First-principles data

Compound	Symmetry	Functional	Result	experiment
BaMn$_{7}$O$_{12}$	Pm	DFT-r2SCAN	site magnetic moment (max.) 4.08 Bohr magnetons; μ_0M_s 0.05 T; energy of the lowest non-ferromagnetic order relative to the ferromagnetic state -56 meV per magnetic atom	-
Na$_{2}$FeScO$_{4}$	P2/m	r²SCAN+U	site magnetic moment (max.) 4.02 Bohr magnetons; μ_0M_s 0.00 T; energy of the lowest non-ferromagnetic order relative to the ferromagnetic state -5 meV per magnetic atom	-
FeSiO$_{3}$	P$\bar{1}$	r²SCAN+U	site magnetic moment (max.) 3.41 Bohr magnetons; μ_0M_s 0.00 T; energy of the lowest non-ferromagnetic order relative to the ferromagnetic state -9.3 meV per magnetic atom	-
Pa$_{4}$UOs$_{3}$	Im$\bar{3}$m	DFT-r2SCAN	site magnetic moment (max.) 1.05 Bohr magnetons; μ_0M_s 0.10 T; modulus of the electron spin polarization P(E$_{F}$) 14 %; energy of the lowest non-ferromagnetic order relative to the ferromagnetic state 31 meV per magnetic atom	-
MnAg$_{11}$O$_{2}$	C2/m	DFT-r2SCAN	site magnetic moment (max.) 2.91 Bohr magnetons; μ_0M_s 0.00 T; modulus of the electron spin polarization P(E$_{F}$) 0.0 %; energy of the lowest non-ferromagnetic order relative to the ferromagnetic state -48 meV per magnetic atom	-
WMoBr$_{6}$	P$\bar{6}$2m	r²SCAN+U+rVV10	site magnetic moment (max.) 2.24 Bohr magnetons; μ_0M_s 0.00 T	-
double perovskite Cs$_{2}$NaEuF$_{6}$	-	DFT-r2SCAN	site magnetic moment (max.) 5.87 Bohr magnetons; μ_0M_s 0.37 T; energy of the lowest non-ferromagnetic order relative to the ferromagnetic state 0.0 meV per magnetic atom	-
MgCrF3	Pm-3m	DFT-r2SCAN	site magnetic moment (max.) 4.40 Bohr magnetons; μ_0M_s 0.97 T; modulus of the electron spin polarization P(E$_{F}$) 100 %; energy of the lowest non-ferromagnetic order relative to the ferromagnetic state 11 meV per magnetic atom	-
Li3CrH2O2	I4/mmm	PBE0	site magnetic moment (max.) 2.20 Bohr magnetons; μ_0M_s 0.00 T; energy of the lowest non-ferromagnetic order relative to the ferromagnetic state -125 meV per magnetic atom	-
CuCrF$_{6}$	R$\bar{3}$	r²SCAN+U	site magnetic moment (max.) 2.18 Bohr magnetons; μ_0M_s 0.13 T; energy of the lowest non-ferromagnetic order relative to the ferromagnetic state -136 meV per magnetic atom	-
FeBr$_{3}$	Pnnm	r²SCAN+U+rVV10	site magnetic moment (max.) 3.96 Bohr magnetons; μ_0M_s 0.00 T; energy of the lowest non-ferromagnetic order relative to the ferromagnetic state -85 meV per magnetic atom	FeBr3 (R-3): ordered moment = 4.9 μB (single crystal, for Fe, 4.8 K, single-crystal neutron diffraction)
TiPt$_{4}$InSi	P4/mmm	DFT-r2SCAN	site magnetic moment (max.) 0.63 Bohr magnetons; μ_0M_s 0.00 T; modulus of the electron spin polarization P(E$_{F}$) 0.0 %; energy of the lowest non-ferromagnetic order relative to the ferromagnetic state -5 meV per magnetic atom	-